DFT results

## SiB3 (#74), S interstitial
the study of a defect (r2SCAN, against HSE06's band edges) results
defect's formation energy in mid-gap, under the growth that favours it: 3.20 eV
interstitial's formation energy in mid-gap, from its element: 1.36 eV

## Li2Sn2S3 (#12)
r2SCAN+rVV10 results
net moment: 0.0 μB/atom

## SrPbTi2O6 (Amm2)
an optimally tuned hybrid with spin-orbit coupling results
calculated band gap: 3.2 eV
measured: Pb0.5Sr0.5TiO3 (alloy): optical gap = 3.55 eV (film)

## LiIn(CO3)2 (R-3)
r2SCAN meta-GGA results
bulk modulus: 76 GPa

## B2 NdZn (210) surface
r2SCAN meta-GGA results
surface energy: 1.1 J/m2

## Bi2Ga4O9 (Pbam), (001) surface
r2SCAN meta-GGA results
surface energy: 0.8 J/m2

## CaPt5 (#191)
r2SCAN meta-GGA results
shear modulus: 80 GPa
Young's modulus: 209 GPa

## Mn4FeGa (001) surface (#12)
RPBE results
remark: on the Mn side of (001), next to Fe and Mn, at a higher saddle than the lowest, with the bond at 1.79 Å
transition-state energy for splitting N2 in RPBE: 0.627 eV

## MgBe7Cd8Sn16P32 (P-4), (102) surface
r2SCAN meta-GGA results
remark: may be polar
surface energy: 0.8 J/m2

## ordered Hg0.75Zn0.25Te (100) surface (#215)
HSE06, as a correction to r2SCAN+rVV10 results
ionisation energy by HSE06: 5.11 eV
electron affinity by HSE06 at the most stable face: 4.50 eV

## CaAu2P4 (Fddd)
r2SCAN meta-GGA results
shear modulus: 14 GPa
Young's modulus: 40 GPa

## Ni3Si2O5(OH)4 (#157)
r2SCAN+U+rVV10 results
exfoliation energy: 38.1 meV/Å²

## Mg2CdSe3 (Cc), interstitial N
the study of a defect (r2SCAN+rVV10, against HSE06's band edges) results
defect's formation energy in mid-gap, under the growth that favours it: 4.05 eV
interstitial's formation energy in mid-gap, from its element: 3.02 eV

## BaLa2ZnO5 (I4/mcm)
an estimate of Ce³⁺'s light (PBEsol ΔSCF and a learned potential's force constants, scaled to measurement) results
estimated energy of Ce³⁺'s 5d-4f emission: 2.39 eV

## Fe2Co13 (510) surface (#12)
r2SCAN meta-GGA results
work function: 5.1 eV

## ScPt2Sn (110) surface (#225)
r2SCAN meta-GGA results
surface energy: 1.0 J/m2

## HoH2I (#166)
r2SCAN+rVV10 results
remark: 4f moments left out
net moment: 0.0 μB/atom

## Mg7HgCd24Te32 (#42)
HSEsol results
net moment: 0.0 μB/atom

## Fe5Al4Si (C2/m)
r2SCAN meta-GGA results
largest atomic moment: 2.00 μB
magnetisation: 0.00 T
size of the spin polarisation at Fermi level: 0.00 %

## fergusonite LuNbO4, Cu interstitial
r2SCAN, against HSE06's band edges results
defect's donor level, below the conduction-band bottom: 0.89 eV
defect's deepest level, from the nearer band edge: 2.28 eV

## Cu2MgSiSe3S (#8)
a search for surface states (r2SCAN) results
calculated semilocal surface band gap: 1.46 eV

## Hg8Zn7VO16 (C2/m)
r2SCANh results
net moment: 0.1 μB/atom

## Li5InSe4 (P21/m)
r2SCAN meta-GGA results
volume: 21 Å³/atom

## ordered Ga2Te2.5S0.5 (#25)
r2SCAN+rVV10 results
volume: 30 Å³/atom

## Tm2O2S (P-3m1)
r2SCAN meta-GGA results
remark: 4f levels left out
calculated band gap: 3.5 eV

## CdInAsS (#160), neutral vacant Cd site, cadmium chemical potential at its upper limit
r2SCAN+rVV10 results
defect formation energy: 2.9 eV

## TiIr3Al2 (10-13) surface (#164)
r2SCAN meta-GGA results
work function: 4.8 eV

## Ba6BiP3 (10-3) surface (#11)
r2SCAN meta-GGA results
surface energy: 0.5 J/m2

## Al16Sb15AsO48 (#146)
optB86b-vdW results
energy of formation: -2.3 eV/atom

## InSnTe2 (#166)
r2SCAN+rVV10 results
net moment: 0.0 μB/atom

## Ca8Ge7PO24 (#2)
r2SCANh results
volume: 10 Å³/atom

## PdGe2 (Pnnm)
r2SCAN meta-GGA results
net moment: 0.0 μB/atom